Calculated properties

We ran PBE on ordered In₀.₅Ga₀.₅Se₀.₂₅Te₀.₇₅ (Fmm2, No. 42) (+3% [010] uniaxial strain) and found that its cell length a is 6.688 angstrom, its unit-cell parameter b is 12.32 angstrom, its lattice parameter c is 11.98 angstrom, its mass per unit volume is 5.588 g/cm^3, its mean distance to the closest neighbouring atom is 2.766 angstrom and its min. Te–1NN distance is 2.683 angstrom. We ran MACE-MPA-0 (machine-learned potential) on PtCdInZn (P4mm, No. 99) and found that its bulk elastic modulus is 86 GPa. We ran PET-OMat-S+D3(BJ) (machine-learned potential) on ReSTe (F4̄3m, No. 216) (shear strain of +4.5% between the [001] and [110] directions) and found that its E_strain is 8.250 meV per atom and its shear stress is 2.784 GPa. We ran PW91 on ZrTaN₂ (P6̄m2, No. 187) (-2.25% [112̄0] uniaxial strain) and found that its near-Fermi-level density of states (DOS, window half-width ≈ 0.2 eV) is 0.347 states/eV per atom and its average Fermi velocity is 4.501 10⁵ m/s. When ordered Cs₀.₅Rb₀.₅PbBr₃ (P4/mmm, No. 123) is calculated with MACE-MPA-0+D3(BJ) (machine-learned potential) (remark: without LO-TO splitting), the top zone-centre optical mode is 185 cm-1. As measured, unstrained GaP0.5As0.5 (alloy, F-43m) has a band gap of 2.05 eV. When CuAu-ordered GaP₀.₅As₀.₅ (-0.5% [001] uniaxial strain) is calculated with GW (G0W0 from PBE), the theoretical energy gap is 1.66 eV. When 2H-copper aluminum dioxide (+2.4% biaxial strain in (0001), no Poisson relaxation) is calculated with PBEsol+D3, the E_strain is 12.28 meV per atom and the average in-plane normal stress (+ tensile, − compressive) is 8.025 GPa. Experiment gives unstrained GeO2 (tetragonal, P42/mnm) a = 4.396, c = 2.863 Å and a density of 6.239 g/cm³ (298 K). When rutile germanium(IV) oxide ((001)-plane biaxial strain: +1%) is calculated with PBEsol, the cell length a is 4.479 angstrom, the lattice parameter c is 2.876 angstrom, the mass per unit volume is 6.022 g/cm^3, the mean distance to the closest neighbouring atom is 1.889 angstrom, the min. O–1NN distance is 1.889 angstrom and the distance from oxygen to the furthest atom in its first coordination sphere is 1.943 angstrom. When HfSnO₄ (P2₁/m, No. 11) is calculated with LDA, the theoretical min. direct gap is 2.487 eV. We ran PBE on PbZn4Se5 (I4/mmm) and found that its cell length a is 4.005 angstrom, its lattice parameter c is 27.22 angstrom, its mass per unit volume is 6.569 g/cm^3, its mean distance to the closest neighbouring atom is 2.627 angstrom, its min. Pb–1NN distance is 2.832 angstrom and its distance from lead to the furthest atom in its first coordination sphere is 2.957 angstrom. We ran PET-OMat-S (machine-learned potential) on Ta₅NbN₆ (Cm, No. 8) (-3% [010] uniaxial strain) and found that its volume is 11.4 Å³/atom. When PbSiCl₆ (C2, No. 5) (-2.4% [100] uniaxial strain) is calculated with RPBE+D3, the directionally averaged hole effective mass (harmonic mean) is 2.398 m_e. Experimentally, unstrained Fe2S3O12 (R-3) has a volume of 12.77 Å³/atom (diffraction). We ran MACE-MPA-0 (machine-learned potential) on Fe2S3O12 (R-3) (+1% biaxial strain in the (0001) plane) and found that its volume is 13.8 Å³/atom. We ran LDA on SnSi₅Ge₆ (Pm, No. 6) (+1.6% [100] uniaxial strain) (remark: doubtful: the gap is so narrow that the bands may be inverted) and found that its effective mass of electrons is 0.14 m_e. When W₄BS (I4̄m2, No. 119) is calculated with PBE, the formation energy per atom is 0.40 eV per atom. When LiMn₃F₇ (C2/c, No. 15) is calculated with PBE+U, the cell length a is 12.73 angstrom, the unit-cell parameter b is 7.396 angstrom, the lattice parameter c is 7.623 angstrom and the interaxial angle β in the conventional cell is 124.6 degrees. We ran PBE on W3MoGe3Si5 (Cm) and found that its min. W–1NN distance is 2.605 angstrom and its distance from tungsten to the furthest atom in its first coordination sphere is 2.743 angstrom. We ran LDA on InAlS₃ (P6₃/mmc, No. 194) and found that its directionally averaged hole effective mass (harmonic mean) is 0.767 m_e. We ran r2SCAN on B3P2As (Cmc21) and found that its volume is 12.3 Å³/atom. We ran PET-MAD-S 1.6 (machine-learned potential) on PtNiGeSi (Pmn2₁, No. 31) and found that its volume is 14.3 Å³/atom. We ran rev-vdW-DF2 on AlGaN2 (Pmma) and found that its formation energy per atom is -0.57 eV per atom. We ran SevenNet-0 (machine-learned potential) on Hf3ZrSe8 (P-4m2) (remark: without LO-TO splitting) and found that its top zone-centre optical mode is 188 cm-1. When SrCu₂Sb₂ (P4̄m2, No. 115) is calculated with PBE, the cell length a is 3.860 angstrom, the lattice parameter c is 8.428 angstrom, the mass per unit volume is 6.060 g/cm^3 and the mean distance to the closest neighbouring atom is 2.772 angstrom. When ordered Sn₀.₅Si₀.₅S₂ (C2, No. 5) is calculated with HSE06, the theoretical min. direct gap is 2.748 eV.